How well do first-principles methods describe Ag2(ClO4)(SCN) (C2/c)?

### Volume
| source | value | notes |
|---|---|---|
| HSE | 16.45 Å³/atom | calculated |
| measured | 15.66 Å³/atom | 293 K, diffraction |